Computed values

## HfZrMo₄N₆ (space group P312, #149), (0001) biaxial strain, ε∥ = +1%, ε⊥ = 0
r²SCAN+SOC results
calculated VBM–CBM gap: 0.00 eV

## Cd₂SeTe (space group R3m, #160)
PBE+D3(BJ) results
E_f: -0.51 eV/atom

## scandium aluminate (space group I4/mcm, #140)
SCAN results
effective mass of electrons: 1.17 m_e

## magnesium fluoride (space group Imma, #74), starting from the C2/m structure
revPBE+D3(BJ) results
E_f: -3.21 eV/atom
measured: MgF2 (P42/mnm): formation enthalpy = -264 kcal/mol, or -3.82 eV/atom (298 K)

## CdCuO2 (space group P4/mmm)
r²SCAN+rVV10 results
remark: doubtful: it includes the strain energy of another functional's geometry
E_f: -0.95 eV/atom

## In₂PAs (space group P4̄m2, #115)
PET-OMAD-S+D3(BJ) (machine-learned potential) results
Voigt–Reuss–Hill shear modulus: 27.81 GPa
VRH Young's modulus: 72.90 GPa
C11: 109.3 GPa
C12: 31.75 GPa
C13: 52.10 GPa
C33: 86.90 GPa

## HfCoPtSi₂ (space group I4̄m2, #119)
MACE-MPA-0 (machine-learned potential) results
atomic volume: 14.6 A^3/atom

## O'3-sodium nickel oxide (space group C2/m, #12)
MACE-MPA-0 (machine-learned potential) results
remark: without LO-TO splitting
highest-frequency Γ mode without LO–TO splitting: 486 cm⁻¹

## YTlO3 (space group R32)
PBE results
effective mass of electrons: 0.27 m_e

## 3R-CuRhO₂, under biaxial strain of +1.5% in the (0001) plane
PBEsol results
remark: doubtful
average electronic part of the relative permittivity: 11.82
static refractive index n(0) averaged over directions: 3.439

## spinel cadmium chromium sulfide (space group Fd3̄m, #227), under biaxial strain of +0.75% in the (001) plane
PET-OMat-S (machine-learned potential) results
remark: without LO-TO splitting
highest-frequency Γ mode without LO–TO splitting: 367 cm⁻¹
measured: unstrained CdCr2S4 (cubic spinel, Fd-3m): highest zone-centre phonon = 396 cm⁻¹ (single crystal, Raman scattering)

## GeSi₃ (space group P2/m, #10)
PBEsol results
orientationally averaged effective hole mass (harmonic average): 0.190 m_e

## In₃Al₂BN₆ (space group Cm, #8)
PBEsol results
E_f: -0.42 eV/atom

## Sn₄Ge₃Si₅ (space group Cm, #8), under biaxial strain of -1% in the (010) plane
r2SCAN results
D(E) averaged from about 0.4 eV below to about 0.4 eV above EF: 0.043 states/eV per atom

## Ba₂TiSnO₆ (space group P4/mmm, #123)
PBEsol+U results
atomic volume: 13.6 A^3/atom

## WMoSTe₃ (space group P3m1, #156)
PBEsol0 results
calculated VBM–CBM gap: 1.27 eV

## Na₅NiSO₂ (space group P4/mmm, #123), (100) biaxial strain, ε∥ = +2%, ε⊥ = 0
PBE results
calculated VBM–CBM gap: 0.00 eV

## hexagonal lithium peroxide, +0.5% uniaxial deformation along [112̄0]
PET-MAD-S 1.6 (machine-learned potential) results
atomic volume: 7.9 A^3/atom
measured: unstrained LiO (P63/mmc): volume = 8.37 Å³/atom (diffraction)

## PbSi5C6 (space group P3m1), -1.2% biaxial strain in the (0001) plane
PET-OMat-S (machine-learned potential) results
atomic volume: 11.4 A^3/atom

## B20 CoSi (space group P213), -4.5% biaxial strain in the (001) plane, other dimensions held
PBEsol results
average nearest-neighbor distance: 2.223 Å
shortest bond length from Si to its first coordination sphere: 2.223 Å
longest Si–X distance (X = first-shell neighbor): 2.680 Å

## Ni₂GeSi (space group Pmm2, #25)
PET-OMat-S (machine-learned potential) results
remark: without LO-TO splitting
highest-frequency Γ mode without LO–TO splitting: 353 cm⁻¹

## LiRhIn₂ (space group Fm3̄m, #225)
MS2 results
D(E) averaged from about 0.2 eV below to about 0.2 eV above EF: 0.367 states/eV per atom
mean Fermi velocity ⟨vF⟩: 9.114 10⁵ m/s

## Ta2CoCuSn2 (space group P3m1)
PET-OMat-S (machine-learned potential) results
E_f: 0.06 eV/atom

## FePb₂TaO₆ (space group Fm3̄m, #225)
PBE results
remark: not the ground state
magnetic moment per atom: 0.50 μ_B/atom